Calculated properties

harmonic phonons (r²SCAN+U, with PBEsol+U's Born charges) run on LiNiAsO₄ in Imma, #74 finished: lowest optical phonon frequency at Γ from r2SCAN+U (negative if imaginary) = 169 cm-1, highest zone-centre mode frequency from r²SCAN+U, neglecting LO–TO splitting = 806 cm-1, min ω_ph(q) over cell-doubling q (r2SCAN+U, < 0 if imaginary) = 99 cm-1, imaginary soft-mode frequency from r2SCAN with a Hubbard U correction (most negative value, 0 if none) = 0 cm-1, upper limit of the r²SCAN+U phonon spectrum = 860 cm-1, centroid of the r2SCAN+U phonon DOS = 407 cm-1
harmonic phonons (r²SCAN+U, with PBEsol+U's Born charges) run on Y₈Cu₇MgO₂₀ in P1, #1 finished: lowest optical phonon frequency at Γ from r2SCAN+U (negative if imaginary) = 69 cm-1, centroid of the r2SCAN+U phonon DOS = 319 cm-1, zero-point vibrational energy (ZPVE) calculated with r2SCAN+U = 59.4 meV per atom, upper limit of the r²SCAN+U phonon spectrum = 649 cm-1, one-dimensional root-mean-square displacement of magnesium at 0 K from r2SCAN+U = 0.0504 angstrom, average force constant of magnesium (r²SCAN+U) = 175 N/m
harmonic phonons (r²SCAN+U, with PBEsol+U's Born charges) run on CuO in Pbam finished: lowest optical phonon frequency at Γ from r2SCAN+U (negative if imaginary) = -4 cm-1, highest zone-centre mode frequency from r²SCAN+U, neglecting LO–TO splitting = 656 cm-1, min ω_ph(q) over cell-doubling q (r2SCAN+U, < 0 if imaginary) = -3 cm-1, upper limit of the r²SCAN+U phonon spectrum = 660 cm-1; vs observed: CuO (monoclinic tenorite, C2/c): highest zone-centre phonon 633.5 cm⁻¹ (powder, in situ Raman)
harmonic phonons (r²SCAN+U, with PBEsol+U's Born charges) run on BaCo(SO₄)₂ in R-3, #148 finished: lowest optical phonon frequency at Γ from r2SCAN+U (negative if imaginary) = 95 cm-1, highest zone-centre mode frequency from r²SCAN+U, neglecting LO–TO splitting = 1158 cm-1, min ω_ph(q) over cell-doubling q (r2SCAN+U, < 0 if imaginary) = 60 cm-1, imaginary soft-mode frequency from r2SCAN with a Hubbard U correction (most negative value, 0 if none) = 0 cm-1, upper limit of the r²SCAN+U phonon spectrum = 1202 cm-1, centroid of the r2SCAN+U phonon DOS = 479 cm-1
harmonic phonons (r²SCAN+U, with PBEsol+U's Born charges) run on Bi₃Co₂NbO₉ in P2₁/c, #14 finished: lowest optical phonon frequency at Γ from r2SCAN+U (negative if imaginary) = -45 cm-1, highest zone-centre mode frequency from r²SCAN+U, neglecting LO–TO splitting = 729 cm-1, min ω_ph(q) over cell-doubling q (r2SCAN+U, < 0 if imaginary) = -28 cm-1, imaginary soft-mode frequency from r2SCAN with a Hubbard U correction (most negative value, 0 if none) = -45 cm-1, upper limit of the r²SCAN+U phonon spectrum = 729 cm-1
harmonic phonons (r²SCAN+U, with PBEsol+U's Born charges) run on CuCo3O4 in I4/mcm finished: lowest optical phonon frequency at Γ from r2SCAN+U (negative if imaginary) = 138 cm-1, highest zone-centre mode frequency from r²SCAN+U, neglecting LO–TO splitting = 530 cm-1, min ω_ph(q) over cell-doubling q (r2SCAN+U, < 0 if imaginary) = 98 cm-1, imaginary soft-mode frequency from r2SCAN with a Hubbard U correction (most negative value, 0 if none) = 0 cm-1, upper limit of the r²SCAN+U phonon spectrum = 556 cm-1, centroid of the r2SCAN+U phonon DOS = 295 cm-1
harmonic phonons (r²SCAN+U, with PBEsol+U's Born charges) run on CaCu₂O₃ in Cmmm, #65, element: Ca finished: lowest optical phonon frequency at Γ from r2SCAN+U (negative if imaginary) = 69 cm-1, highest zone-centre mode frequency from r²SCAN+U, neglecting LO–TO splitting = 637 cm-1, min ω_ph(q) over cell-doubling q (r2SCAN+U, < 0 if imaginary) = -24 cm-1, imaginary soft-mode frequency from r2SCAN with a Hubbard U correction (most negative value, 0 if none) = -24 cm-1, upper limit of the r²SCAN+U phonon spectrum = 686 cm-1
harmonic phonons (r²SCAN+U, with PBEsol+U's Born charges) run on Li₆NiV₂O₆F₃ in P-31m, #162 finished: lowest optical phonon frequency at Γ from r2SCAN+U (negative if imaginary) = 37 cm-1, highest zone-centre mode frequency from r²SCAN+U, neglecting LO–TO splitting = 660 cm-1, min ω_ph(q) over cell-doubling q (r2SCAN+U, < 0 if imaginary) = -44 cm-1, imaginary soft-mode frequency from r2SCAN with a Hubbard U correction (most negative value, 0 if none) = -44 cm-1, upper limit of the r²SCAN+U phonon spectrum = 702 cm-1